First-principles data

According to PBEsol+D3, BrInSe (P6₃mc) (remark: doubtful: the cell is unstable against strain in DFT) has a c44 of 11.30 GPa and an isotropic Poisson ratio (VRH) of 0.300.
According to DFT-r2SCAN, EuPd₃B (europium palladium boride) (Pm-3m) has an average volume per atom of 16 Å^3/atom. As measured, it has a volume of 14.78 Å³/atom (diffraction).
According to PET-OMat-S (machine-learned potential), Ba3As2Si2 (Immm) has a lowest q = 0 optical phonon frequency ν_opt (minus sign if imaginary) of -32.43 cm-1.
According to rev-vdW-DF2, Br₄InOW (C2/m) (-1.5% biaxial strain in the (100) plane) has an a-axis length of 13.03 Å, a length of lattice vector b of 3.751 Å, a lattice parameter c of 7.599 Å, a theoretical density of 5.946 g/cm^3, a nearest-neighbor distance averaged over all atoms of 2.446 Å and a minimum first-shell coordination distance d_min of W of 1.876 Å.
According to vdW-DF2, GaMg₂N₄Sb (Pmn2₁) has an electron effective mass of 0.18 m_0.
According to DFT-PBEsol, FeZn5 (Cmmm) has a net spin moment of 0.3 μB per atom.
At the SevenNet-l3i5 (machine-learned potential) level, Zr₃Ga₅ intermetallic (Pmmm) (remark: doubtful: it relaxed to a cell whose proportions differ from the given one's by over 8%) shows an E_f of -0.5 eV/atom.
According to DFT (LDA), ordered Ta₀.₅Nb₀.₅C (P-6m2) (at 5 GPa) has a density of states N(E) averaged over approximately EF ± 0.2 eV of 0.396 states/eV per atom and an average Fermi velocity of 4.524 10⁵ m/s.